First-principles data

At the DFT (LDA) level, AgO in P42/mmc shows a density of states within about 0.2 eV of the Fermi level of 0.441 states/eV per atom and a mean Fermi velocity of 3.582 10⁵ m/s.
At the DFT (r2SCAN) level, AuPdCo2Ge4 in Pm, monoclinic shows a density of states within about 0.2 eV of the Fermi level of 0.409 states/eV per atom.
According to DFT (LDA), PtPd2NiSi4 in Pm, monoclinic (ε_biax = -0.75% in the (001) plane) has a density of states within about 0.2 eV of the Fermi level of 0.301 states/eV per atom, an energy relative to the unstrained cell of 1.262 meV/atom and a mean in-plane stress, positive in tension of -2.006 GPa.
According to LDA (VWN), SiGa in I-4m2, tetragonal has a density of states within about 0.2 eV of the Fermi level of 0.461 states/eV per atom and a mean Fermi velocity of 11.10 10⁵ m/s.
At the DFT (LDA) level, WHfS2Te2 in P-6m2, hexagonal (ε_biax = +1% in the (0001) plane) shows a density of states within about 0.2 eV of the Fermi level of 0.452 states/eV per atom.
According to DFT (r2SCAN), ordered Hf0.5Ti0.5GeSi in C2, monoclinic (uniaxially strained by +1.6% along [001], zero transverse strain) has a density of states within about 0.2 eV of the Fermi level of 0.330 states/eV per atom, an energy relative to the unstrained cell of 3.990 meV/atom and a uniaxial stress, positive in tension of 5.088 GPa.
At the WC level, Hf2WC3 in I4/mmm, tetragonal shows a density of states within about 0.2 eV of the Fermi level of 0.348 states/eV per atom.
According to DFT (r2SCAN), MnS in Fm-3m, cubic (remark: not the ground state) has a density of states within about 0.2 eV of the Fermi level of 0.275 states/eV per atom, a mean Fermi velocity of 5.358 10⁵ m/s, a spin polarisation near the Fermi level of 37.41 % and a largest spin moment on one atom of 4.285 μB. As measured, it has an ordered moment of 4.54 μB (for Mn, at 4.2 K, by neutron diffraction).
According to DFT-PBEsol, W2GeSi3 in Cm (+2% uniaxial strain along [001], other dimensions held) has a density of states within about 0.2 eV of the Fermi level of 0.122 states/eV per atom, an energy relative to the unstrained cell of 6.822 meV/atom and a uniaxial stress, positive in tension of 7.857 GPa.
At the DFT (LDA) level, Ti4ZnSnN2 in P-6m2, hexagonal (ε_biax = +1% in the (0001) plane) shows a density of states within about 0.2 eV of the Fermi level of 0.578 states/eV per atom, an energy relative to the unstrained cell of 1.945 meV/atom and a mean in-plane stress, positive in tension of 2.688 GPa.
According to rSCAN, CoSi in Fm-3m, cubic has a density of states within about 0.2 eV of the Fermi level of 0.664 states/eV per atom and an energy relative to the P213 structure of 775.1 meV/atom.
At the DFT-PBE level, Sn2Hg3Se4Te in I4mm, tetragonal (remark: doubtful) shows a density of states within about 0.2 eV of the Fermi level of 0.259 states/eV per atom.
According to PBE+D3(BJ), Ga4As3Bi in Pmm2, orthorhombic (ε_biax = -1.5% in the (001) plane) has a density of states within about 0.2 eV of the Fermi level of 0.019 states/eV per atom.
At the DFT (LDA) level, SnBi2P2I2 in R3m (at 6 GPa) shows a density of states within about 0.2 eV of the Fermi level of 0.462 states/eV per atom.
At the DFT-PBE level, L12 Pt3Zn in Pm-3m (+1% uniaxial strain along [001]) shows a density of states within about 0.2 eV of the Fermi level of 0.900 states/eV per atom, an energy relative to the unstrained cell of 0.578 meV/atom and a uniaxial stress, positive in tension of 1.270 GPa.
At the DFT-PBE level, NaCl-type ScSb shows a density of states within about 0.2 eV of the Fermi level of 0.184 states/eV per atom and a mean Fermi velocity of 6.529 10⁵ m/s.
At the DFT-PBE level, MgNbOs2C4 in P4mm, tetragonal shows a density of states within about 0.2 eV of the Fermi level of 0.310 states/eV per atom.
According to DFT (LDA), In4Sb3N in P-43m has a density of states within about 0.2 eV of the Fermi level of 0.407 states/eV per atom.
At the rev-vdW-DF2 level, Pt2Mo-type VNi2 (under uniaxial strain of +1% in the [100] direction) shows a density of states within about 0.2 eV of the Fermi level of 0.886 states/eV per atom and a mean Fermi velocity of 3.375 10⁵ m/s.
At the r2SCAN+rVV10 level, Pd3AlPb2Br2 in Imm2, orthorhombic (remark: doubtful: the k-mesh, or the interpolation on it, may be too coarse) shows a density of states within about 0.2 eV of the Fermi level of 0.338 states/eV per atom.
According to DFT (LDA), L10 PtZn (ε_biax = -2% in the (001) plane) has a density of states within about 0.2 eV of the Fermi level of 0.221 states/eV per atom, a mean Fermi velocity of 11.73 10⁵ m/s and an energy relative to the unstrained cell of 8.014 meV/atom.
According to DFT (LDA), β-MnO2 in P42/mnm, tetragonal (-1.5% biaxial strain in (001), no Poisson relaxation) has a density of states within about 0.2 eV of the Fermi level of 0.253 states/eV per atom and a largest spin moment on one atom of 2.537 μB. Experimentally, unstrained MnO2 (P42/mnm) has an ordered moment of 2.34 μB (for Mn).
According to DFT-PBEsol, Fe3Ni2 in P4/mmm, tetragonal (ε_biax = -2% in the (001) plane) has a density of states within about 0.2 eV of the Fermi level of 0.716 states/eV per atom, a spin polarisation near the Fermi level of -5.93 %, a largest spin moment on one atom of 2.385 μB and a mean in-plane stress, positive in tension of -7.359 GPa. In experiments on unstrained Fe0.6Ni0.4 (alloy, Fm-3m), the ordered moment is 2.44 μB (polycrystal, for Fe, 298 K, disordered, neutron scattering).
According to DFT-PBEsol, SrTi2SnS6 in P4/mmm, tetragonal (at 4 GPa) has a density of states within about 0.2 eV of the Fermi level of 0.285 states/eV per atom.